RbNb2PS10 (Pc): theory against experiment

### Volume
| source | value | notes |
|---|---|---|
| expt. | 23.65 Å³/atom | 293 K, diffraction |
| r²SCAN | 24.98 Å³/atom | calculated |
| HSEsol | 24.28 Å³/atom | calculated |